AlAsO$_4$ (Pnma) by r2SCAN -> volume 10.6 Å³/atom; vs experimental value: AlAsO4 (P3121): volume = 13.63 Å³/atom (293 K, diffraction)
CuSrSi (P6$_3$/mmc) by r²SCAN+rVV10 -> net moment 0.00 μB/atom
PH$_3$ adsorbate at the zinc center in the (001) surface of MgO strained by +1% by PBE-D3 -> distance from the site 2.71 Å, shift of the vacuum level -0.40 eV
half-Heusler MgLiP(110) (F$\bar{4}$3m) by r²SCAN+rVV10 -> ionization energy 4.84 eV
Pt$_2$Ba$_2$Li(011) (Immm) by PBE -> surface energy 0.47 J/m2
Ni$_4$Sb$_3$Te$_3$ (Pm) by r2SCAN -> net moment 0.00 μB/atom
Pt$_3$CaB (Pm$\bar{3}$m) by r²SCAN+rVV10 -> energy of formation -0.63 eV/atom
Cu: the Cu(111) surface with 2 Cu and 1 Si added, structure ba6e41 by our DFT code (PBEsol) -> energy from the start -0.21 eV
WS$_2$ doped to 10^19.6 cm⁻³ with niobium and grown at 1050 °C with the anion chemical potential a fraction 0.6 of the way from the anion-poor to the anion-rich limit by HSE06 defect energies in mass action (remark: in holes, at the solubility limit) -> log10 of the doping limit per cm³ 20.49
PbSbO$_2$I(105) (I4mm) by band alignment in G0W0 (on r²SCAN's bands) -> ionisation energy by G0W0 6.41 eV, electron affinity by G0W0 at the most stable face 4.04 eV
Rh$_2$SrGe$_2$(001) (I4/mmm), same facet, different termination by PBE -> surface energy 0.90 J/m2
SnMn$_2$CrC (P4/mmm) by r2SCAN -> volume 13.7 Å³/atom
LiBaN (P63/mmc) by PBE -> energy of formation -0.22 eV/atom
GaSb, doped with 10^17.3 cm⁻³ Zn and 10^19.2 cm⁻³ B, grown at 700 °C with anion share 0.5 and 10^−1 bar of hydrogen, annealed at 700 °C by VASP (PBEsol with hybrid band edges) (remark: in holes, at the solubility limit) -> log10 of the doping limit per cm³ 20.33
Th5Ni4B5C5 (P4/n), no spin by r2SCAN -> calculated band gap 0.00 eV
AcBO$_3$ (P2$_1$/m) by r²SCAN+rVV10 -> net moment 0.00 μB/atom
NbS$_3$-V(001) by PBE (remark: perhaps lowered by a distortion) -> surface energy 0.01 J/m2
Au$_4$Ag$_3$Pt$_2$ (C2/m) by r²SCAN+rVV10 -> volume 16.5 Å³/atom
SrCaH$_7$B (P2$_1$/c) by r2SCAN -> volume 10.9 Å³/atom
Pb$_4$Rh$_4$Sr$_3$ (I4/mmm) by PBE -> energy of formation -0.34 eV/atom
Ba$_2$Si$_5$N$_8$ (Pmn2$_1$) by HSE06 -> calculated band gap 4.13 eV; vs experimental value: optical gap = 4.43 eV (at an unstated temperature, by diffuse reflection, on a powder)
Rh5Ga4Ge (R-3m), interstitial H by r2SCAN -> binding energy of one added H atom -1.07 eV, volume that one added H atom takes up 4.2 Å³, change of the cell's net moment with one H atom added 0.00 μB
B2SeS (P-3m1), (0001) surface by band alignment in G0W0 (on r²SCAN's bands) -> ionisation energy by G0W0 6.53 eV, electron affinity by G0W0 at the most stable face 3.43 eV
Cu$_2$Ni$_2$Mn (I4/mmm) by PBEsol -> energy of formation -0.03 eV/atom